DFT results

crystal	symmetry	system	measured	method	remark	result
HgInTeI	P3m1	+1.6% biaxial strain in the (0001) plane	-	rVV10	-	computed band-gap energy 0.4 eV
As2 F12 Zn1	#2	-	-	PET-MAD-S 1.6+D3(BJ) (machine-learned potential)	-	bulk modulus B 24 GPa
SrSc2HfO6	R-3	-	-	LDA	-	computed E_g^dir 4.465 eV
monoclinic HfO₂	-	-1.5% biaxial strain parallel to (001)	-	mBJ	-	electron effective mass 1.37 m0
Br1 H1	#225	1.5 GPa	-	LDA	-	optical reflectance for 589 nm light 45.90 %; n at 589 nm 4.170; k (589 nm) 2.025; n at 193 nm 1.079; k (193 nm) 0.076
intermetallic NdNiAl₂	#63	-	-	PBEsol	-	mean atomic volume 18 Å³/atom
intermetallic BaPd₂Zn₅	#71	-	-	PET-OMat-S (machine-learned potential)	-	bulk modulus B 36 GPa
barium osmium fluoride BaOsF₆	#166	-	-	SevenNet-0 (machine-learned potential)	-	second-order elastic constant C44 11.73 GPa; Poisson's ratio (Voigt–Reuss–Hill average) 0.412; polycrystalline P-wave velocity 3.199 km s⁻¹; aggregate shear-wave velocity V_S 1.239 km s⁻¹; Debye characteristic temperature from elastic data 167.4 K
D022 ZrAl₃	-	-	-	EAM (force field)	-	mean atomic volume 19 Å³/atom
beta-As₂Te₃	-	+2.25% biaxial strain parallel to (0001)	unstrained As2Te3 (C2/m): volume 28.47 Å³/atom (diffraction)	r2SCAN+D3(BJ)	-	mean atomic volume 28 Å³/atom
In4Al3As4Sb3	R3m	-	-	PBEsol	-	mean atomic volume 29 Å³/atom
intermetallic YbPt	#221	-1.2% biaxial strain parallel to (111)	unstrained YbPt (Pnma): volume 20.63 Å³/atom (diffraction)	r2SCAN+rVV10	-	mean atomic volume 19 Å³/atom
Mg1 Pb5 Se3 Te3	#156	-	-	MACE-MPA-0 (machine-learned potential)	-	second-order elastic constant C44 30.98 GPa; Poisson's ratio (Voigt–Reuss–Hill average) 0.302; polycrystalline P-wave velocity 3.033 km s⁻¹; aggregate shear-wave velocity V_S 1.614 km s⁻¹; Debye characteristic temperature from elastic data 170.8 K
Bi2 Ge2 O7	#227	lattice fixed to that of Bi₂Sn₂O₇	-	optB88-vdW	-	computed E_g^dir 1.782 eV
C₁₀H₂₂Cl₄Se₂Sn	#15	-	-	HSE06+D3	doubtful	harmonic mean of the directional hole effective masses 8.158 m0
niobium ruthenium oxide NbRuO₄	#65	lattice fixed to that of NbGeO₄	-	PBEsol	-	D(E) averaged from about 0.2 eV below to about 0.2 eV above E_F 0.517 states/eV per atom; DOS spin polarization near E_F -27.53 %; largest local spin magnetic moment μ_spin 0.664 Bohr magnetons
ordered Sc₂MnFeSi₁.₅Ge₀.₅	#6	(010)-plane biaxial strain: +3%, cell clamped out of plane	-	HSE06	-	net spin moment 1.1 μB/atom
intermetallic Fe₂PtAu₃Ir₂	#47	-0.8% biaxial strain parallel to (010)	-	PBEsol	-	computed band-gap energy 0.0 eV
C2H4S2	Pna21	+0.75% shear strain between [010] and [100]	-	B3LYP	doubtful: the cell may not be fully relaxed	computed band-gap energy 3.5 eV
ordered NiBr₀.₅Cl₁.₅	#1	P1 ordering, 50% unlike pairs	-	r2SCAN+rVV10	-	mean atomic volume 21 Å³/atom
magnesium nickel boride MgNi₂B₂	#139	-	-	PBEsol	-	E_form -0.3 eV/atom
LaErCu2Si2	P-3m1	-	-	PET-OMat-S (machine-learned potential)	-	mean atomic volume 20 Å³/atom
La1 Mn1 O6 Sb1	#149	-	-	PET-OMat-S (machine-learned potential)	without LO-TO splitting	highest Γ-point phonon frequency 651 cm-1
aluminum gold boride AlAuB₄	#191	9 GPa	-	MS2	-	mean atomic volume 9 Å³/atom